Crystal; Space group; System; observed; Method; Remark; Result
In6P2As3Sb; P-4m2, #115; neutral Sb(As) center (site 2 of 2), 24-atom host supercell, chemical potentials taken from the elemental phases; -; hybrid DFT (HSE06); doubtful: it includes the strain energy of another functional's geometry; E_f 0.5 eV
NiAgCu2Al6; P3m1, #156; (11-20) slab, 6.2 Å slab; -; DFT (r2SCAN); doubtful; N(E) within ~0.2 eV of EF 0.352 states/eV per atom
Sr3Mg2Au4Ga2; P-3m1, #164; -; -; hybrid DFT (HSE06); -; N(E) within ~0.4 eV of EF 0.447 states/eV per atom
hexagonal BiPO4; P3_121, #152; Si(P) center, 1 of 6 replaced; BiPO4 (P21/c): optical gap = 3.8 eV (from a Tauc plot for an indirect gap, at an unstated temperature, by diffuse reflectance, on a powder); r2SCANh; -; "computed largest Eg near the Fermi energy 4.945 eV; computed E_gap (HOMO-LUMO) 0.000 eV; total spin moment ms of the cell 1 Bohr magnetons; largest local spin magnetic moment μ_spin 0.147 Bohr magnetons"
Nb5Pt4Cu; P4/mmm, #123; (110) slab, 5.9 Å slab; -; DFT (r2SCAN); doubtful; N(E) within ~0.2 eV of EF 0.868 states/eV per atom
Cs2TcBr6; Fm-3m, #225; (110) slab, 3.7 Å slab; -; hybrid DFT (HSE06); -; N(E) within ~0.2 eV of EF 0.630 states/eV per atom
Sc2ZnAl3; P6_3/mmc, #194; (10-10) slab, 13.8 Å slab; -; DFT (PBEsol); -; N(E) within ~0.2 eV of EF 0.805 states/eV per atom
Fe3Co4NiB4; Cm, #8; Ru(Fe) center (next to 4 B, 5 Co, 3 Fe and 3 Ni), 1 of 9 replaced; -; DFT-LDA; doubtful: it includes the strain energy of another functional's geometry; energy of substitution 0.9 eV
MgAg2TiSe4; I-4, #82; (100) slab, 14.8 Å slab; -; optB86b-vdW; -; computed VBM–CBM gap 0.8 eV
FeCo5Ga6; C2/m, #12; Cd(Ga) center (next to 6 Co and 2 Fe), 1 of 12 replaced; -; hybrid DFT (HSE06); -; energy of substitution 2.0 eV
ZrNi3Zn2; P-3m1, #164; In(Zn) center (next to 8 Ni), 25% In doping; -; DFT (PBEsol); -; N(E) within ~0.4 eV of EF 0.626 states/eV per atom
ordered Ga0.75Al0.25P; C222_1, #20; In(Ga) center (site 1 of 2), 1 of 12 replaced; -; DFT (r2SCAN); -; "lattice parameter along the a axis 10.97 angstrom; unit-cell edge length b 10.97 angstrom; cell length c 5.488 angstrom; average of the 4 shortest interatomic distances from the doping site 2.515 angstrom; volume change per atom 1.516 %"
AgCuF6; R-3, #148; (10-10) slab, 6.1 Å slab; -; DFT (r2SCAN); doubtful; largest local spin magnetic moment μ_spin 1.056 Bohr magnetons
NaICl2; P6_3/mmc, #194; -; -; MS0; -; electron effective mass 0.64 m0
ordered Cs0.75K0.25AgF3; P422, #89; -; -; LAK; -; N(E) within ~0.4 eV of EF 0.262 states/eV per atom
Ta5TiIn2; I4/mmm, #139; -; -; PBEsol+DMFT; -; "long-time d-shell moment in the paramagnet (maximum over sites) 0.142 Bohr magnetons; instantaneous d-shell moment (maximum over sites) 1.589 Bohr magnetons; quasiparticle mass renormalization 1.038"